Simulation summary

Formula  Space group  Case  Method  Remark  Result  experiment
SnZn₃Te₄  P4̄3m  -  BLYP  -  atomic volume 36 Å3/atom  -
AgZn₂GaSe₄  I4̄2m  -  MS0  -  theoretical VBM–CBM gap 1.1 eV  -
CoNiB₂  Amm2  -  DFT-PBEsol  without LO-TO splitting  ω_max(Γ) 756 1/cm  -
NbCoNiAl  F4̄3m  at 1.5 GPa  DFT-PBEsol  without LO-TO splitting  ω_max(Γ) 317 1/cm  -
RbBaBO₃  C2/m  -  r²SCAN+D3(BJ)  -  average electron effective mass 0.60 m0  -
Ca₃ZnO₄  Pm3̄m  -  DFT-PBEsol  doubtful  average high-frequency dielectric constant 4.917; polarization-averaged long-wavelength refractive index 2.217  -
Mn2GeSe4  I-42m  -  DFT-r2SCAN  doubtful: it relaxed to a cell whose proportions differ from the given one's by over 8%  bulk modulus K 31 GPa  -
Ir₃Ga₂Al  P4/mmm  +0.75% biaxial strain in the (001) plane  DFT-HSE06  -  theoretical VBM–CBM gap 0.0 eV  -
Ti₆CSb  R3̄  -  TM  -  atomic volume 16 Å3/atom  -
SrCd₃S₄  P4/mmm  -  DFT-PBEsol  -  bulk modulus K 70 GPa  -
Pd₂Al₃Sn  Pn3̄m  -  PET-OMAD-S (machine-learned potential)  -  atomic volume 18 Å3/atom  -
Zr3IrCoNiAl3  P-6  -  DFT (LDA)  -  density of states within about 0.2 eV of the Fermi energy 0.530 states/eV per atom  -
LiIn₂SbTe₂  I4̄m2  -0.75% biaxial strain in the (110) plane  DFT-HSE06  -  theoretical VBM–CBM gap 1.1 eV  -
La₂CdCuSi₂  P6̄m2  -  vdW-DF-cx  -  density of states within about 0.2 eV of the Fermi energy 0.802 states/eV per atom  -
zinc-blende AlAs  F-43m  -  DFT-HSE06  -  theoretical VBM–CBM gap 2.2 eV  band gap = 2.16 eV (approximate)
LaRh₂ZnIn₂  Cccm  -  DFT-r2SCAN  -  maximum zone-centre phonon frequency ω_max of the modelled cell 243.9 1/cm  -
Lu2N  R-3m  on the lattice of Sc2N  PET-OMat-S (machine-learned potential)  without LO-TO splitting  ω_max(Γ) 478 1/cm  -
PtSb₂  Pnnm  -  PET-OMAD-S (machine-learned potential)  -  lowest q = 0 optical phonon frequency ν_opt (minus sign if imaginary) 65.81 1/cm  -
Ga2BSb3  P3m1  -  PET-OMAD-S (machine-learned potential)  -  Hill shear modulus 31.35 GPa; aggregate Young's modulus Y (VRH) 80.10 GPa; stiffness matrix element C11 102.4 GPa; stiffness matrix element C12 35.72 GPa; stiffness matrix element C13 35.01 GPa; stiffness matrix element C33 126.3 GPa  -
CaFe2O4-type SrY₂O₄  -  -  DFT-r2SCAN  -  cell length a 10.07 Å; length of lattice vector b 3.410 Å; c 11.92 Å; ρ_calc 5.345 g/cm³; nearest-neighbor distance averaged over all atoms 2.301 Å; average distance between Y and its 6 nearest neighbours 2.290 Å  a = 10.09 Å (powder XRD at room temperature, on the paper's own axes), density = 5.28 g/cm³ (ceramic, 298 K, bulk density of sintered sample, 98.8% dense)
Y2ScN2  Cm  -  rMS-RPBEl  -  atomic volume 17 Å3/atom  -
Sc₇In  Fm3̄m  -  DFT-r2SCAN  -  density of states within about 0.2 eV of the Fermi energy 1.119 states/eV per atom; Hill shear modulus 32.99 GPa; aggregate Young's modulus Y (VRH) 83.29 GPa; stiffness matrix element C11 80.32 GPa; stiffness matrix element C12 47.45 GPa; stiffness matrix element C44 52.43 GPa  -
BaZnGaSi₂  I4̄m2  -  HSE03  -  theoretical VBM–CBM gap 0.0 eV  -
Ge₄SnC₃  P3m1  -  GFN1-xTB (tight binding)  -  density of states within about 0.2 eV of the Fermi energy 0.133 states/eV per atom; Hill shear modulus 44.64 GPa; aggregate Young's modulus Y (VRH) 117.7 GPa; stiffness matrix element C11 164.3 GPa; stiffness matrix element C12 71.51 GPa; stiffness matrix element C13 66.97 GPa  -